Computed values

* C11b Cr₂Al [#139], -1% uniaxial strain parallel to [110]: PBE (remark: without LO-TO splitting) highest Γ-point phonon frequency 384 cm^-1
* Al2NP [R3m]: MACE-MPA-0 (machine-learned potential) (remark: without LO-TO splitting) highest Γ-point phonon frequency 638 cm^-1
* tetragonal LiBiTi₂O₆ [#123]: MACE-MPA-0 (machine-learned potential) (remark: without LO-TO splitting) highest Γ-point phonon frequency 785 cm^-1
* tetragonal K₂PtCl₄ [#123]: PET-OMAD-S (machine-learned potential) (remark: without LO-TO splitting) highest Γ-point phonon frequency 334 cm^-1; vs experimental value: highest zone-centre phonon 333 cm⁻¹ (vibrational spectroscopy)
* tetragonal CoNiAl₂ [#123], biaxial ε_∥ = -1.2%, (100) plane: EAM (force field) (remark: without LO-TO splitting) highest Γ-point phonon frequency 376 cm^-1
* Mg2SSe [R-3m], +2.4% biaxial strain in the (11-20) plane, other dimensions held: PET-OMat-S (machine-learned potential) (remark: without LO-TO splitting) highest Γ-point phonon frequency 325 cm^-1
* orthorhombic CuInSSe [#25], -2.25% uniaxial strain parallel to [100]: PBEsol (remark: without LO-TO splitting) highest Γ-point phonon frequency 290 cm^-1
* tetragonal ordered Ta₀.₅Nb₀.₅C [#123], -0.75% uniaxial strain parallel to [110]: PET-OMat-S (machine-learned potential) (remark: without LO-TO splitting) highest Γ-point phonon frequency 568 cm^-1
* diamond cubic Si: PBE+SOC (remark: without LO-TO splitting) highest Γ-point phonon frequency 511 cm^-1; vs experimental value: highest zone-centre phonon 520 cm⁻¹ (diamond cubic, single crystal, micro-Raman)
* trigonal ordered Ga₀.₅Sc₀.₅N [#156]: PBEsol (remark: without LO-TO splitting) highest Γ-point phonon frequency 618 cm^-1
* PbFI, two-dimensional crystal, -1.5% in-plane biaxial strain: PBE (remark: without LO-TO splitting) highest Γ-point phonon frequency 324 cm^-1
* nickeline (NiAs) [P63/mmc]: PET-OMat-S (machine-learned potential) (remark: without LO-TO splitting) highest Γ-point phonon frequency 272 cm^-1
* CoAl3 [P4/mmm]: PBE (remark: without LO-TO splitting) highest Γ-point phonon frequency 308 cm^-1
* orthorhombic Sc₆InN₇ [#71]: PET-MAD-S 1.6 (machine-learned potential) (remark: without LO-TO splitting) highest Γ-point phonon frequency 655 cm^-1
* trigonal ordered Mg₀.₅Zn₀.₅O [#156], biaxial ε_∥ = -0.75%, (0001) plane: PBEsol (remark: without LO-TO splitting) highest Γ-point phonon frequency 543 cm^-1
* CsBiO2 [R-3m]: MACE-MPA-0 (machine-learned potential) (remark: without LO-TO splitting) highest Γ-point phonon frequency 337 cm^-1